{"formula": "hexagonal TiSiC2(11-20) surface", "sg": "No. 186", "case": "8.0 Å slab", "xc": "HSE", "computed Eg^dir [eV]": 1.673}
{"formula": "orthorhombic ordered Ta0.5Nb0.5As0.5P0.5(010) surface", "sg": "No. 44", "case": "5.1 Å slab", "xc": "GGA-PBEsol", "specific surface energy [J/m²]": 2.86}
{"formula": "CaPd2As2", "sg": "I4/mmm", "case": "(100) surface, 6.4 Å film", "xc": "DFT-LDA", "vacuum work function [eV]": 4.12}
{"formula": "monoclinic CoNiAl2(001) surface", "sg": "No. 4", "case": "4.6 Å slab", "xc": "r²SCAN", "remark": "doubtful: it includes the strain energy of another functional's geometry", "specific surface energy [J/m²]": 2.05}
{"formula": "wurtzite InP(10-10) surface", "case": "10.8 Å slab", "lab value": "InP (P63mc): band gap 1.42 eV (nanostructure, 300 K, photoluminescence)", "xc": "HSE", "computed Eg^dir [eV]": 1.798}
{"formula": "α-quartz GeO2", "lab value": "formation enthalpy -131.7 kcal/mol (quartz type)", "xc": "DFT-LDA", "formation energy per atom [eV per atom]": -1.85}
{"formula": "orthorhombic RuCoCuAl3(010) surface", "sg": "No. 38", "case": "4.1 Å slab", "xc": "GGA-PBEsol", "remark": "doubtful: it includes the strain energy of another functional's geometry", "specific surface energy [J/m²]": 2.10}
{"formula": "trigonal In3Al3P5As", "sg": "No. 156", "case": "Pb at the In position (site 3 of 3), 1/12 substitution", "xc": "MACE-MPA-0 (machine-learned potential)", "substitution energy E_sub [eV]": 1.07}
{"formula": "tetragonal GeSi2", "sg": "No. 119", "case": "neutral interstitial Si, cell size N_atoms = 30", "xc": "rev-vdW-DF2", "computed maximum gap around the Fermi energy [eV]": 0.563, "computed gap between the highest occupied and lowest unoccupied levels [eV]": 0.000}
{"formula": "monoclinic Ta3Ti2C5", "sg": "No. 12", "case": "neutral missing C atom (site 3 of 3), relative to the pure elements, supercell of 30 atoms", "xc": "GGA-PBEsol", "defect formation enthalpy ΔHf [eV]": 0.66}
{"formula": "monoclinic HfO2", "sg": "P21/c", "case": "(001) surface, 5.2 Å film", "xc": "GGA-PBEsol", "mean distance to the closest neighbouring atom [Å]": 1.983, "film thickness (nucleus to nucleus) [Å]": 4.467, "minimum atomic pair distance r_min [Å]": 1.973}
{"formula": "hexagonal TiMoN2(11-20) surface", "sg": "No. 187", "case": "5.7 Å slab", "xc": "r2SCAN+rVV10", "electronic DOS in a window of about ±0.2 eV centered on the Fermi energy [states/eV per atom]": 0.715}
{"formula": "FeIrMn2", "sg": "Fm-3m", "case": "neutral Ir-on-Mn antisite, 32-atom cell, from the pure elements", "xc": "PET-OMat-S (machine-learned potential)", "defect formation enthalpy ΔHf [eV]": 0.78}
{"formula": "monoclinic YTaO4", "sg": "No. 4", "case": "H at the O position (site 2 of 4), 1/16 substitution", "xc": "GGA-PBE", "substitution energy E_sub [eV]": 5.05}
{"formula": "orthorhombic ordered Ta1.5Nb0.5Se8I", "sg": "No. 22", "xc": "GGA-PBEsol", "formation energy per atom [eV per atom]": -0.58}
{"formula": "VMoH", "sg": "Cm", "case": "(010) surface, 4.7 Å film", "xc": "r²SCAN", "remark": "doubtful: it includes the strain energy of another functional's geometry", "specific surface energy [J/m²]": 2.79}
{"formula": "K3NaS2O8", "sg": "P-3m1", "case": "Cs substituting for K (20-fold site), 1 in 9", "xc": "HSE06@PBE", "computed maximum gap around the Fermi energy [eV]": 7.317, "computed gap between the highest occupied and lowest unoccupied levels [eV]": 7.317}
{"formula": "cubic Na3AgIn2", "sg": "No. 227", "xc": "AM05", "remark": "doubtful", "electronic DOS in a window of about ±0.4 eV centered on the Fermi energy [states/eV per atom]": 0.340}
{"formula": "defect chalcopyrite HgGa2Se4", "case": "neutral Se on the Ga site (site 2 of 2), cell size N_atoms = 35", "xc": "GGA-PBEsol", "remark": "doubtful: the result may have an error that comes from the set-up or the analysis", "largest local spin magnetic moment μ_spin [μB]": 0.217}
{"formula": "monoclinic ordered In0.75Al0.25P(010) surface", "sg": "No. 8", "case": "8.3 Å slab", "xc": "GGA-PBE", "ionization potential [eV]": 5.39}
{"formula": "Pd2InSb", "sg": "P4/mmm", "case": "neutral Sb vacancy, 32-atom cell", "xc": "GGA-PBEsol", "mean outward displacement of first-shell atoms from the defect site [Å]": 0.022, "largest atomic shift in the host crystal [Å]": 0.178}
{"formula": "orthorhombic Fe2SiP(010) surface", "sg": "No. 26", "case": "5.9 Å slab", "xc": "GGA-PBE", "remark": "doubtful", "vacuum work function [eV]": 3.94}
{"formula": "AuAlGa", "sg": "F-43m", "case": "(110) surface, 10.6 Å film", "xc": "WC", "vacuum work function [eV]": 4.58}
{"formula": "monoclinic TaMoO4(001) surface", "sg": "No. 14", "case": "9.9 Å slab", "xc": "GGA-PBEsol", "remark": "doubtful: the cells may differ in a second way, such as a distortion that only some of them made, so their differences needn't come from the stated change", "electronic DOS in a window of about ±0.2 eV centered on the Fermi energy [states/eV per atom]": 0.207}
{"formula": "orthorhombic ordered Mg0.875Zn0.125O", "sg": "No. 65", "case": "Au at the Mg position (site 3 of 3), 7.14% Au-doped", "xc": "r²SCAN", "total spin magnetic moment of the cell [μB]": 1, "largest local spin magnetic moment μ_spin [μB]": 0.515}
{"formula": "cubic LiSrTiH6", "sg": "No. 216", "case": "Pt at the Ti position, 1/4 substitution", "xc": "GGA-PBEsol", "total spin magnetic moment of the cell [μB]": 4, "largest local spin magnetic moment μ_spin [μB]": 0.957}
{"formula": "chalcopyrite AgInTe2(110) surface", "case": "4.5 Å slab", "xc": "PET-MAD-S 1.6 (machine-learned potential)", "specific surface energy [J/m²]": 0.25}
{"formula": "trigonal ordered Ga0.5Al0.5As0.5Sb0.5", "sg": "No. 156", "xc": "DFT-LDA", "speed of sound (shear waves, polycrystal) [km s⁻¹]": 2.715, "θD^el [K]": 307.5}
{"formula": "CaCuO2", "sg": "P4/mmm", "case": "neutral Cu vacancy, 32-atom cell", "xc": "GGA-PBEsol", "electronic DOS in a window of about ±0.4 eV centered on the Fermi energy [states/eV per atom]": 0.201}
{"formula": "D022-TiGa3(100) surface", "sg": "No. 139", "case": "5.7 Å slab", "xc": "SevenNet-l3i5 (machine-learned potential)", "specific surface energy [J/m²]": 1.22}
{"formula": "monoclinic Ba4Cl3F5", "sg": "No. 6", "xc": "GGA-PBEsol", "remark": "doubtful: the cell and its end members may not have kept one structure", "energy relative to the composition-weighted average of BaF2 and BaCl2 in their Pnma forms [meV/atom]": 48.92}
{"formula": "monoclinic Pt3Te2Se4", "sg": "No. 12", "xc": "PBE+D3(BJ)", "formation energy per atom [eV per atom]": -0.37}